Simulation summary

When K2AcSbSe4 (P2/m) is calculated with DFT (r2SCAN), the formation energy from the elements is -1.42 eV/atom.

We ran EAM (force field) on TaAlCu4 (F-43m) and found that its speed of sound (longitudinal, polycrystalline) is 4.343 km s⁻¹, its aggregate shear-wave velocity VS is 2.295 km s⁻¹ and its Debye temperature ΘD from the average sound velocity is 320.3 K.

Measurements on TiCoSb (F-43m) find a hole mass of 0.59 m_e (half-Heusler C1b, single crystal, light holes, ARPES). We ran AM05 on half-Heusler titanium cobalt antimonide (remark: doubtful) and found that its directionally averaged hole effective mass (harmonic mean) is 0.764 m0.

When SnPbSi2 (R3m) is calculated with DFT-PBEsol, the cell volume per atom is 28.0 Å3/atom.